Calculated properties

At the PBEsol+D3(BJ) level, InAl3O6 in R-3 (remark: doubtful: it includes the strain energy of another functional's geometry) shows a heat of formation of -2.70 eV atom⁻¹. At the GGA-PBE level, aluminium nitride (AlN) shows a theoretical energy gap of 4.13 eV. Experiment gives it a band gap of 6.2 eV (adamantine, 300 K). According to r²SCAN, ScNiZn2 in #225 (lattice fixed to that of TiNiZn2) has a density of electronic states g(E) within roughly 0.2 eV on either side of the Fermi level of 0.386 states/eV per atom, an average Fermi velocity of 5.713 10⁵ m/s and a largest on-site spin moment of 0.000 μ_B. At the MS2 level, Ga2CS in #160 shows a heat of formation of -0.02 eV atom⁻¹. According to MACE-MPA-0+D3(BJ) (machine-learned potential), ordered AgCl0.25I0.75 in #156 has a mean atomic volume of 29.6 Å3/atom. At the r²SCAN level, Ba2PdO3 in Immm (-1.5% biaxial strain in the (001) plane) shows an E_strain of 5.721 meV/atom and an average in-plane stress (tensile positive) of -3.355 GPa. According to r²SCAN, BaMnSb2 in #139 (-1.5% axial strain in the [110] direction) has a largest on-site spin moment of 4.145 μ_B, an E_strain of 1.298 meV/atom and a stress along the uniaxial loading direction (positive for tension) of -0.967 GPa. Experiment gives BaMnSb2 (I4/mmm) an ordered moment of 3.95 μB (for Mn, at 4 K, by neutron diffraction, on a single crystal). According to WC, AgCuCoSn in #216 (pressurized to 2.5 GPa) has a density of electronic states g(E) within roughly 0.2 eV on either side of the Fermi level of 0.692 states/eV per atom, an average Fermi velocity of 4.667 10⁵ m/s and a spin polarization near the Fermi level of -24.04 %. At the PET-OMat-S (machine-learned potential) level, BaZrS3 in P63/mmc shows a lowest q = 0 optical phonon frequency ν_opt (minus sign if imaginary) of -108.4 1/cm. According to r²SCAN, Pt2Al3 in P-3m1 (at 15 GPa) has a mean atomic volume of 14.8 Å3/atom. At the GGA-PBE level, MgCo6Ge6 in #191 shows a heat of formation of -0.23 eV atom⁻¹. At the LDA level, ordered Sn0.5Ge0.25Si0.25O2 in #6 ((001) plane strained biaxially by -1.5%) shows a theoretical smallest valence-to-conduction band gap at the same k-point of 1.654 eV. According to r²SCAN, ordered Mg0.5Zn0.5Se in #123 (remark: doubtful) has a density of electronic states g(E) within roughly 0.2 eV on either side of the Fermi level of 0.071 states/eV per atom. According to PET-OMat-S (machine-learned potential), AuMnSi in #216 has a Hill shear modulus of 23.96 GPa, an E_Hill of 66.47 GPa, a C11 of 116.8 GPa, a C12 of 89.14 GPa, a C44 of 34.64 GPa and a Poisson's ratio (Hill) of 0.387. At the GGA-PBEsol level, CuSrH3 in Pm-3m (on the lattice of CuBaH3) shows a mean nearest-neighbour distance of 2.095 Å and an average nearest-neighbor distance at the 12-coordinate Sr site of 2.736 Å. At the non-SCC DFTB (tight binding) level, beta-quartz silicon(IV) oxide (+1.5% axial strain in the [1-100] direction) shows an E_strain of 1.136 meV/atom and a stress along the uniaxial loading direction (positive for tension) of 1.903 GPa. According to GGA-PBE, Rb2SrPbBr6 in #14 (-3.6% [100] uniaxial strain, lateral dimensions fixed) has an electron effective mass of 0.39 m_0. At the r²SCAN level, ordered CuZnAs0.25P0.75 in #215 shows a mean atomic volume of 15.3 Å3/atom. According to r²SCAN, ordered Hf0.25Ti0.75Si0.5Ge0.5 in #6 has a mean atomic volume of 16.0 Å3/atom. According to GGA-PBEsol, chalcopyrite ZnGeP2 in I-42d (+0.5% uniaxial strain along [001]) has a total (electronic + ionic) dielectric constant of 13.8. When unstrained ZnGeP2 (chalcopyrite, I-42d) is measured, the static permittivity is 11.48. At the PET-MAD-S 1.6 (machine-learned potential) level, ordered PbHf0.5Ti0.5O3 in #25 ((100) plane strained biaxially by +2.4%) shows a mean atomic volume of 13.8 Å3/atom. According to GGA-PBEsol, Mn3Fe5 in #35 (pressurized to 9 GPa) has a mean atomic volume of 10.3 Å3/atom. At the LDA level, In3GaAl2P6 in #156 (+2.25% [11-20]/[0001] shear strain) shows a directionally averaged hole effective mass (harmonic mean) of 0.238 m_0, an E_strain of 1.257 meV/atom and a tangential stress of 0.800 GPa. At the GGA-PBE level, Sr3Co2Ga6 in #71 shows a heat of formation of -0.34 eV atom⁻¹. According to PET-OMAD-S+D3(BJ) (machine-learned potential), BaCd2P2 in #164 (ε_biax = +1% in the (11-20) plane, all other strains zero) has an E_strain of 2.046 meV/atom and an average in-plane stress (tensile positive) of 1.349 GPa. According to r²SCAN, Cu2ZnSnS4 in I-4 (-1.6% biaxial strain in the (001) plane) has a mean atomic volume of 19.6 Å3/atom. In experiments on unstrained Cu2ZnSnS4 (I-4), the volume is 20.02 Å³/atom (293 K, diffraction). At the GGA-PBEsol level, RuCu3 in #123 (+3% [110]/[001] shear strain) shows a mean nearest-neighbour distance of 2.500 Å, a shortest Cu nearest-neighbour distance of 2.490 Å and a maximum first-shell bond length around copper of 2.675 Å. According to GGA-PBE, open-framework elemental silicon (Si24) in #63 ((001) plane strained biaxially by -2.25%) has an E_strain of 13.46 meV/atom and an average in-plane stress (tensile positive) of -4.433 GPa. According to LDA, wurtzite CdSe in P63mc (at 6 GPa) has a directionally averaged hole effective mass (harmonic mean) of 0.158 m_0. Experimentally, CdSe (P63mc) at ambient pressure has a hole mass of 0.6 m_e (density-of-states). At the r²SCAN level, CaBe2As2 in #164 (+2% [0001] uniaxial strain, lateral dimensions fixed) shows an E_strain of 3.257 meV/atom and a stress along the uniaxial loading direction (positive for tension) of 2.965 GPa. According to GGA-PBE, SnGeSiO6 in #3 (remark: doubtful) has a directionally averaged hole effective mass (harmonic mean) of 2.894 m_0. At the r²SCAN level, zinc-blende aluminum monophosphide in #216 ((001) plane strained biaxially by +0.75%) shows a mean atomic volume of 20.7 Å3/atom.